Calculated properties

According to r2SCAN meta-GGA, Cu2Ni3Sn2 [C2/m] (-1.5% biaxial strain in the (001) plane) has a lattice parameter a of 11.21 Å, a length of lattice vector b of 3.966 Å, a unit-cell edge length c of 4.967 Å, a theoretical density of 8.291 g/cm^3, a mean nearest-neighbor separation of 2.448 Å and a shortest Sn nearest-neighbour distance of 2.493 Å. At the r2SCAN meta-GGA level, In4Ga3P3As4 [R3m] (at 4.5 GPa) shows a lattice parameter a of 4.040 Å, a unit-cell edge length c of 69.67 Å, a theoretical density of 5.368 g/cm^3 and a mean nearest-neighbor separation of 2.434 Å. According to r2SCAN meta-GGA, Hf3Ge2 [P4/mbm] has a lattice parameter a of 7.115 Å, a unit-cell edge length c of 3.704 Å, a theoretical density of 12.06 g/cm^3, a mean nearest-neighbor separation of 2.702 Å, a shortest Ge nearest-neighbour distance of 2.630 Å and a d_max from Ge to its first coordination shell of 2.843 Å. In experiments on Hf3Ge2 (P4/mbm), a = 7.06, c = 3.72 Å (U3Si2 type). According to DFT (PBEsol), ZnFe2CrN [P4/mmm] has a lattice parameter a of 3.699 Å, a unit-cell edge length c of 3.770 Å, a theoretical density of 7.824 g/cm^3 and a mean nearest-neighbor separation of 2.010 Å. At the r2SCAN meta-GGA level, In2Li3 [R-3m] shows a lattice parameter a of 4.729 Å, a unit-cell edge length c of 14.58 Å, a theoretical density of 4.419 g/cm^3, a mean nearest-neighbor separation of 2.833 Å, a shortest Li nearest-neighbour distance of 2.775 Å and a d_max from Li to its first coordination shell of 3.297 Å. Experiment gives it a = 4.74, c = 14.7 Å (single crystal, single-crystal X-ray diffraction). At the r2SCAN meta-GGA level, InNi4La2Si3 [P-4m2] shows a lattice parameter a of 4.168 Å, a unit-cell edge length c of 9.833 Å, a theoretical density of 6.919 g/cm^3, a mean nearest-neighbor separation of 2.546 Å, a shortest La nearest-neighbour distance of 3.135 Å and a d_max from La to its first coordination shell of 3.479 Å. At the r2SCAN meta-GGA level, Sn8PdAgNi4 [C2/m] (biaxially strained by -1% in the (001) plane) shows a lattice parameter a of 17.80 Å, a length of lattice vector b of 4.141 Å, a unit-cell edge length c of 7.356 Å, a theoretical density of 8.639 g/cm^3, a mean nearest-neighbor separation of 2.606 Å and a shortest Ag nearest-neighbour distance of 2.612 Å. At the r2SCAN meta-GGA level, Ti6O [P-31c] (+1% biaxial strain in the (0001) plane) shows a lattice parameter a of 5.160 Å, a unit-cell edge length c of 9.411 Å, a theoretical density of 4.640 g/cm^3, a mean nearest-neighbor separation of 2.097 Å, a shortest O nearest-neighbour distance of 2.097 Å and a d_max from O to its first coordination shell of 2.097 Å. Experimentally, unstrained Ti6O (P-31c) has a = 5.14, c = 9.48 Å (diffraction). At the r2SCAN meta-GGA level, ordered W0.5Mo0.5 [Cmm2] (biaxially strained by +1% in the (001) plane) shows a lattice parameter a of 3.193 Å, a length of lattice vector b of 4.525 Å, a unit-cell edge length c of 17.73 Å, a theoretical density of 14.50 g/cm^3, a mean nearest-neighbor separation of 2.730 Å and a shortest W nearest-neighbour distance of 2.728 Å. According to r2SCAN meta-GGA, ordered Sn2.5Si1.5Pb [Imm2] (biaxially strained by +0.5% in the (001) plane) has a lattice parameter a of 4.382 Å, a length of lattice vector b of 4.470 Å, a unit-cell edge length c of 32.03 Å, a theoretical density of 5.781 g/cm^3, a mean nearest-neighbor separation of 2.693 Å and a shortest Sn nearest-neighbour distance of 2.636 Å. At the r2SCAN meta-GGA level, Ta3TiRh4Cu16 [P-43m] (at 4 GPa) shows a lattice parameter a of 6.669 Å, a theoretical density of 11.30 g/cm^3, a mean nearest-neighbor separation of 2.479 Å, a shortest Ta nearest-neighbour distance of 2.765 Å, a d_max from Ta to its first coordination shell of 2.877 Å and a change in cell volume of -1.848 %. According to r2SCAN meta-GGA, RuZrSi [Pnma] (under uniaxial strain of +1.2% in the [001] direction) has a lattice parameter a of 6.483 Å, a length of lattice vector b of 4.070 Å, a unit-cell edge length c of 7.348 Å, a theoretical density of 7.550 g/cm^3, a mean nearest-neighbor separation of 2.567 Å and a shortest Ru nearest-neighbour distance of 2.434 Å. At the DFT (PBEsol) level, CoIrSc2 [P4/mmm] (P4/mmm-ordered, unlike-pair fraction 33%) shows a lattice parameter a of 4.427 Å, a unit-cell edge length c of 3.151 Å, a theoretical density of 9.172 g/cm^3 and a mean nearest-neighbor separation of 2.702 Å. At the r2SCAN meta-GGA level, La4ZnCd2HgSi4 [C2] (at 3 GPa) shows a lattice parameter a of 6.121 Å, a length of lattice vector b of 15.11 Å, a unit-cell edge length c of 6.118 Å, a theoretical density of 6.803 g/cm^3, a mean nearest-neighbor separation of 2.727 Å and a shortest Si nearest-neighbour distance of 2.379 Å. At the r2SCAN meta-GGA level, ordered Cr2Al0.5Ga0.5 [P4/nmm] (remark: doubtful: the cells may be in different spin or electronic states, so their differences needn't come from the stated change) shows a lattice parameter a of 2.939 Å, a unit-cell edge length c of 17.09 Å, a theoretical density of 6.857 g/cm^3 and a mean nearest-neighbor separation of 2.444 Å. According to r2SCAN meta-GGA, Ir8Ge [I4/mmm] (biaxially strained by +3% in the (110) plane) has a lattice parameter a of 8.137 Å, a unit-cell edge length c of 4.006 Å, a theoretical density of 20.21 g/cm^3, a mean nearest-neighbor separation of 2.658 Å, a shortest Ge nearest-neighbour distance of 2.664 Å and a d_max from Ge to its first coordination shell of 2.914 Å. At the r2SCAN meta-GGA level, Si3CGe2 [P-4m2] shows a lattice parameter a of 3.618 Å, a unit-cell edge length c of 15.64 Å, a theoretical density of 3.918 g/cm^3 and a mean nearest-neighbor separation of 2.191 Å. At the r2SCAN meta-GGA level, CuPd6Nb [Cmmm] (P4/mmm ordering) shows a lattice parameter a of 5.526 Å, a length of lattice vector b of 5.537 Å, a unit-cell edge length c of 7.710 Å, a theoretical density of 11.19 g/cm^3 and a mean nearest-neighbor separation of 2.744 Å. According to r2SCAN meta-GGA, LuY3La2O9 [P3m1] has a lattice parameter a of 3.741 Å, a unit-cell edge length c of 17.77 Å, a theoretical density of 6.656 g/cm^3, a mean nearest-neighbor separation of 2.316 Å, a shortest O nearest-neighbour distance of 2.217 Å and a d_max from O to its first coordination shell of 3.177 Å. At the r2SCAN meta-GGA level, Al2Ru3Si [Cmmm] (biaxially strained by +4.5% in the (100) plane) shows a lattice parameter a of 4.053 Å, a length of lattice vector b of 13.08 Å, a unit-cell edge length c of 3.085 Å, a theoretical density of 7.825 g/cm^3, a mean nearest-neighbor separation of 2.550 Å and a shortest Si nearest-neighbour distance of 2.547 Å. According to r2SCAN meta-GGA, GaFe4Ti3 [P4/mmm] (biaxially strained by +1.5% in the (001) plane) has a lattice parameter a of 2.974 Å, a unit-cell edge length c of 11.46 Å, a theoretical density of 7.155 g/cm^3, a mean nearest-neighbor separation of 2.532 Å, a shortest Ga nearest-neighbour distance of 2.524 Å and a d_max from Ga to its first coordination shell of 2.974 Å. According to HSE06+D3, ZrS2Br2 [C2/m] has a lattice parameter a of 6.755 Å, a length of lattice vector b of 12.05 Å, a unit-cell edge length c of 7.171 Å, a theoretical density of 3.845 g/cm^3, a mean nearest-neighbor separation of 2.415 Å and a cell angle beta (conventional cell) of 111.2 deg. At the HSE06 hybrid DFT level, Pb3O4 [Pbam] (at 6 GPa) shows a lattice parameter a of 6.644 Å, a length of lattice vector b of 9.660 Å, a unit-cell edge length c of 3.375 Å, a theoretical density of 10.51 g/cm^3, a mean nearest-neighbor separation of 2.199 Å and a shortest Pb nearest-neighbour distance of 2.123 Å. In experiments on Pb3O4 (minium, P42/mbc) at ambient pressure, the density is 8.79 g/cm³. At the r2SCAN meta-GGA level, Zn2Co2Ce3 [C2/m] (under 9 GPa) shows a lattice parameter a of 10.91 Å, a length of lattice vector b of 3.180 Å, a unit-cell edge length c of 7.330 Å, a theoretical density of 9.023 g/cm^3, a mean nearest-neighbor separation of 2.509 Å and a shortest Ce nearest-neighbour distance of 2.580 Å. According to DFT (PBEsol), Pt4ScEu3 [P4/mmm] has a lattice parameter a of 3.410 Å, a unit-cell edge length c of 14.15 Å, a theoretical density of 12.93 g/cm^3 and a mean nearest-neighbor separation of 2.942 Å. At the r2SCAN meta-GGA level, ordered W0.75Mo0.25Si2 [Cmmm] (biaxially strained by +3.6% in the (010) plane) shows a lattice parameter a of 6.658 Å, a length of lattice vector b of 15.45 Å, a unit-cell edge length c of 3.326 Å, a theoretical density of 8.467 g/cm^3, a mean nearest-neighbor separation of 2.557 Å and a shortest Si nearest-neighbour distance of 2.536 Å. At the rev-vdW-DF2 level, ZnN6 [P2_1/c] shows a lattice parameter a of 3.458 Å, a length of lattice vector b of 16.27 Å, a unit-cell edge length c of 7.378 Å, a theoretical density of 2.564 g/cm^3, a mean nearest-neighbor separation of 1.290 Å and a cell angle beta (conventional cell) of 111.2 deg. Experimentally, it has a = 3.459, b = 16.261 Å (experimental cell quoted from ICSD 430428, on the paper's own axes). At the r2SCAN meta-GGA level, ordered Hg0.375Zn0.625S0.75Te0.25 [P3m1] (under uniaxial strain of +0.5% in the [0001] direction) shows a lattice parameter a of 4.071 Å, a unit-cell edge length c of 26.93 Å, a theoretical density of 5.914 g/cm^3, a mean nearest-neighbor separation of 2.423 Å, a shortest S nearest-neighbour distance of 2.304 Å and a d_max from S to its first coordination shell of 2.560 Å. According to r2SCAN meta-GGA, ordered In0.75Ga0.25As [I4/mmm] (biaxially strained by -1.6% in the (001) plane) has a lattice parameter a of 5.527 Å, a unit-cell edge length c of 11.29 Å, a theoretical density of 6.875 g/cm^3, a mean nearest-neighbor separation of 2.725 Å, a shortest Ga nearest-neighbour distance of 2.659 Å and a d_max from Ga to its first coordination shell of 2.763 Å. At the r2SCAN meta-GGA level, Ta5Fe [Cmmm] (spins ferromagnetic) shows a lattice parameter a of 4.647 Å, a length of lattice vector b of 13.43 Å, a unit-cell edge length c of 3.249 Å, a theoretical density of 15.73 g/cm^3 and a mean nearest-neighbor separation of 2.722 Å. According to r2SCAN meta-GGA, PdCo2Se4 [P-1] (C2/m ordering) has a lattice parameter a of 3.563 Å, a length of lattice vector b of 6.135 Å, a unit-cell edge length c of 6.629 Å, a theoretical density of 7.230 g/cm^3 and a mean nearest-neighbor separation of 2.400 Å. At the HSE06 hybrid DFT level, ZnAg2SiS4 [Pc] shows a lattice parameter a of 6.438 Å, a length of lattice vector b of 6.599 Å, a unit-cell edge length c of 10.20 Å, a theoretical density of 4.302 g/cm^3, a mean nearest-neighbor separation of 2.261 Å and a cell angle beta (conventional cell) of 128.8 deg. Measurements on it find a density of 4.366 g/cm³ (monoclinic, calculated from X-ray cell).